Simulation summary

Lu2CrAl8 (space group P4/mmm) was studied in DFT (PBE), where its volume equals 18.2 Å³ per atom.
Within SevenNet-l3i5 (machine-learned potential), rhombohedral NbCu (space group R-3m) is found to have a volume of 15.8 Å³ per atom.
tetragonal SnCdSeTe (space group P4/mmm) was studied in PET-MAD-S 1.6 (machine-learned potential), where its volume equals 27.7 Å³ per atom.
Within r2SCAN meta-GGA, rhombohedral Hf2Cr3CN4 (space group R-3m) is found to have a volume of 10.3 Å³ per atom.
W2S3Se (space group P3m1) was studied in PBE+D3(BJ), where its volume equals 18.0 Å³ per atom.
Within DFT (PBE), tetragonal Sr2TiIrS6 (space group I4/m) is found to have a volume of 20.9 Å³ per atom.
Within r2SCAN meta-GGA, K4ZnHgCl8 (space group Pm) is found to have a volume of 29.9 Å³ per atom.
rhombohedral InScO3 (space group R32) was studied in DFT (PBEsol), where its volume equals 12.2 Å³ per atom.
Within PET-MAD-S 1.6 (machine-learned potential), tetragonal ordered Sc0.5Al0.5N (space group P4/mmm) (+2% biaxial strain in the (001) plane) is found to have a volume of 10.2 Å³ per atom.
Within DFT (PBEsol), tetragonal Mo2CoNi (space group P4/mmm) (remark: doubtful) is found to have a volume of 12.8 Å³ per atom.
TaNbAl6 (space group C2/m) (+1.2% biaxial strain in the (001) plane) was studied in PET-MAD-S 1.6 (machine-learned potential), where its volume equals 16.0 Å³ per atom.
Within DFT (PBEsol), WS3 (space group P4/ncc) is found to have a volume of 24.1 Å³ per atom.
Within PBE+D3(BJ), monoclinic SbSeS (space group C2/m) (at 0.5 GPa) is found to have a volume of 23.8 Å³ per atom.
Within DFT (PBE), tetragonal TaSbO5 (space group I4mm) (at 3 GPa) is found to have a volume of 18.3 Å³ per atom.
Cd2SeTe (space group R-3m) was studied in MACE-MPA-0 (machine-learned potential), where its volume equals 26.3 Å³ per atom.
trigonal Ga5AlN6 (space group P3m1) (+1.2% biaxial strain in the (0001) plane) was studied in MACE-MPA-0 (machine-learned potential), where its volume equals 11.7 Å³ per atom.
trigonal ordered W0.5Mo0.5N (space group P-3m1) (at 16 GPa) was studied in r2SCAN meta-GGA, where its volume equals 9.7 Å³ per atom.
Within DFT (PBE), cubic ordered Ta0.75Nb0.25C (space group Pm-3m) (+1.6% biaxial strain in the (001) plane) is found to have a volume of 11.5 Å³ per atom.
trigonal Cu2InGaO4 (space group P-3m1) was studied in r2SCAN meta-GGA, where its volume equals 12.3 Å³ per atom.
Within PBEsol+U, tetragonal Ba3CdP2O (space group P4/mmm) is found to have a volume of 31.3 Å³ per atom.
tetragonal ordered Zr0.5Hf0.5O2 (space group I-4m2) (-1.5% biaxial strain in the (001) plane) was studied in DFT (PBEsol), where its volume equals 13.8 Å³ per atom.
Within DFT (PBE), chalcopyrite copper aluminum disulfide (-1% uniaxial strain along [100]) is found to have a volume of 18.7 Å³ per atom. When unstrained CuAlS2 (I-42d) is measured, the volume is 18.57 Å³/atom (diffraction).
hexagonal SnWTe4 (space group P-6m2) was studied in rev-vdW-DF2, where its volume equals 28.3 Å³ per atom.
rhombohedral PbZn2I6 (space group R3m) was studied in DFT-LDA, where its volume equals 32.2 Å³ per atom.
diamond cubic Si (space group Fd-3m) was studied in rev-vdW-DF2, where its volume equals 20.3 Å³ per atom. As measured, Si (Fd-3m) has a volume of 20.02 Å³/atom (298 K, diffraction).
Within EAM (force field), trigonal TiCoNi2Al2 (space group P3m1) is found to have a volume of 13.7 Å³ per atom.
Fe5Co3Ni2 (space group Cmmm) was studied in MACE-MPA-0 (machine-learned potential) (remark: doubtful: it relaxed to a cell whose proportions differ from the given one's by over 8%), where its volume equals 11.7 Å³ per atom.
Within MACE-MPA-0 (machine-learned potential), monoclinic CoNi3GeSi3 (space group Pm) is found to have a volume of 12.3 Å³ per atom.
monoclinic ordered Sc0.75In0.25N (space group P21/m) was studied in PET-OMat-S+D3(BJ) (machine-learned potential), where its volume equals 11.6 Å³ per atom.
monoclinic CaZrAl8 (space group C2/m) was studied in r2SCAN meta-GGA, where its volume equals 19.4 Å³ per atom.
orthorhombic TaNbMo2Al12 (space group Pmmm) (+3% biaxial strain in the (001) plane) was studied in r2SCAN meta-GGA, where its volume equals 16.0 Å³ per atom.
Within AM05, monoclinic cesium dihydrogen phosphate (space group P21/m) (-1.5% uniaxial strain along [001]) is found to have a volume of 14.5 Å³ per atom. When unstrained CsH2PO4 (P21/m) is measured, the volume is 14.67 Å³/atom (diffraction).